Simulation summary

Hf3Se2 (I4/mmm) | r2SCAN+rVV10 (remark: without LO-TO splitting) | highest zone-center phonon 198 cm⁻¹
Cs2CdZrO4 (I-4) | PBEsol (remark: without LO-TO splitting) | highest zone-center phonon 732 cm⁻¹
CsRbGeBr₄ (I4mm, No. 107) | r²SCAN (remark: without LO-TO splitting) | highest zone-center phonon 132 cm⁻¹
CoSnF6 (R-3) | HSE06 (remark: without LO-TO splitting) | highest zone-center phonon 628 cm⁻¹
Hf3Sc2Zn (P4/mmm) | HSE06 (remark: without LO-TO splitting) | highest zone-center phonon 181 cm⁻¹
LaRhF₆ (R3̄, No. 148), constrained to the YRhF₆ lattice | r²SCAN (remark: without LO-TO splitting) | highest zone-center phonon 577 cm⁻¹
AuAg (R3̄m, No. 166) | r²SCAN (remark: without LO-TO splitting) | highest zone-center phonon 163 cm⁻¹
lanthanum phosphate (I4₁/a, No. 88) | PBEsol (remark: without LO-TO splitting) | highest zone-center phonon 983 cm⁻¹; vs experimental value: LaPO4 (P21/c): highest zone-centre phonon 1092 cm⁻¹ (powder, 295 K, infrared absorption)
Y3Pt2Zn (P4/mmm), on the lattice of Y3Co2Zn | HSE06 (remark: without LO-TO splitting) | highest zone-center phonon 193 cm⁻¹
In7Sb2 (P-31m) | PET-OMat-S (machine-learned potential) (remark: without LO-TO splitting) | highest zone-center phonon 84 cm⁻¹
Hf2ZrSSe5 (Cm) | HSE06+D3 (remark: without LO-TO splitting) | highest zone-center phonon 299 cm⁻¹
lutetium niobate (F4̄3m, No. 216) | WC (remark: without LO-TO splitting) | highest zone-center phonon 969 cm⁻¹
WNb₅ (Cmmm, No. 65) | PBEsol (remark: without LO-TO splitting) | highest zone-center phonon 212 cm⁻¹
Li₂BeSiTe₄ (I4̄, No. 82), at 2 GPa | r²SCAN (remark: without LO-TO splitting) | highest zone-center phonon 463 cm⁻¹
Mg2Cd3ZnO6 (C2) | PBEsol (remark: without LO-TO splitting) | highest zone-center phonon 625 cm⁻¹
InGa₅N₃As₃ (P3m1, No. 156) | PET-MAD-S 1.6 (machine-learned potential) (remark: without LO-TO splitting) | highest zone-center phonon 626 cm⁻¹
Ba₂HfTaO₆ (Fm3̄m, No. 225) | PET-OMAD-S (machine-learned potential) (remark: without LO-TO splitting) | highest zone-center phonon 774 cm⁻¹
MgHfF6 (C2/m) | PBEsol (remark: without LO-TO splitting) | highest zone-center phonon 655 cm⁻¹
EuCa₃Zn₂ (P4mm, No. 99) | PET-OMat-S (machine-learned potential) (remark: without LO-TO splitting) | highest zone-center phonon 160 cm⁻¹
lithium hydrogen selenide (Cc, No. 9), ε_[001] = -1.6%, uniaxial | PET-OMat-S (machine-learned potential) (remark: without LO-TO splitting) | highest zone-center phonon 2299 cm⁻¹
rhombohedral boron nitride, at 3 GPa | r2SCAN+rVV10 (remark: without LO-TO splitting) | highest zone-center phonon 1377 cm⁻¹; vs experimental value: BN (rhombohedral, ABC stacking, R3m) at ambient pressure: highest zone-centre phonon 1366 cm⁻¹ (powder, Raman spectroscopy)
SnGe (Pmm2) | r²SCAN (remark: without LO-TO splitting) | highest zone-center phonon 242 cm⁻¹
aluminum phosphide (P4₂/mnm, No. 136) | GFN1-xTB (tight binding) (remark: without LO-TO splitting) | highest zone-center phonon 395 cm⁻¹
SbAsO₄ (I4₁/a, No. 88) | r²SCAN (remark: without LO-TO splitting) | highest zone-center phonon 789 cm⁻¹
ScZrTaO₆ (P4₂nm, No. 102) | MACE-MPA-0+D3(BJ) (machine-learned potential) (remark: without LO-TO splitting) | highest zone-center phonon 808 cm⁻¹
YSc₃O₈ (Cm, No. 8) | r²SCAN (remark: without LO-TO splitting) | highest zone-center phonon 951 cm⁻¹
Ta₃Mo₅ (Amm2, No. 38) | PET-OMat-S (machine-learned potential) (remark: without LO-TO splitting) | highest zone-center phonon 241 cm⁻¹
In₂Al₂PAs₃ (P4̄m2, No. 115) | rev-vdW-DF2 (remark: without LO-TO splitting) | highest zone-center phonon 363 cm⁻¹
Cs₂HgFBr₃ (Immm, No. 71) | r²SCAN (remark: without LO-TO splitting) | highest zone-center phonon 230 cm⁻¹
AlGaTe3 (Cc), -1% biaxial strain in the (100) plane | PBEsol (remark: without LO-TO splitting) | highest zone-center phonon 334 cm⁻¹
Ti₆N (P3̄1m, No. 162) | GFN1-xTB (tight binding) (remark: without LO-TO splitting) | highest zone-center phonon 327 cm⁻¹
PtAg₂Zn₃ (P4/mmm, No. 123) | PBEsol (remark: without LO-TO splitting) | highest zone-center phonon 198 cm⁻¹